Calculated properties

Within GAM, Sn3Ge in I-42d is found to have an average volume per atom of 27.5 Å^3/atom.
hexagonal LuZnSn in P6_3/mmc, hexagonal was studied in GGA-PBEsol, where its average volume per atom equals 20.6 Å^3/atom.
CoN in F-43m (+1% biaxial strain in the (110) plane) was studied in GGA-PBEsol, where its average volume per atom equals 9.4 Å^3/atom.
Within GGA-PBEsol, Rb2MnFeC6N6 in Fm-3m (+0.5% uniaxial strain along [111]) is found to have an average volume per atom of 15.1 Å^3/atom.
trigonal Nb5Mo in P-3m1, trigonal was studied in HSE, where its average volume per atom equals 17.3 Å^3/atom.
Within GGA-PBEsol, monoclinic GaY3N4 in C2/m, monoclinic is found to have an average volume per atom of 13.3 Å^3/atom.
Within GGA-PBEsol, orthorhombic TaCoAg in Cmcm, orthorhombic (+1.6% uniaxial strain parallel to [010]) is found to have an average volume per atom of 15.0 Å^3/atom.
Within LDA, monoclinic MgLaAu2Zn2 in C2/m, monoclinic is found to have an average volume per atom of 19.3 Å^3/atom.
cubic PuSn3 in Pm-3m, cubic was studied in LDA (remark: not the ground state), where its average volume per atom equals 23.5 Å^3/atom. As measured, it has a volume of 24.81 Å³/atom (diffraction).
orthorhombic Pd5Al3 in Cmmm, orthorhombic was studied in r²SCAN, where its average volume per atom equals 14.3 Å^3/atom.
SrHOBr in C2/m was studied in r²SCAN, where its average volume per atom equals 20.8 Å^3/atom.
trigonal Ru5Pt2Si2Ge2 in P3m1, trigonal (at a pressure of 5 GPa) was studied in MACE-MPA-0 (machine-learned potential), where its average volume per atom equals 14.4 Å^3/atom.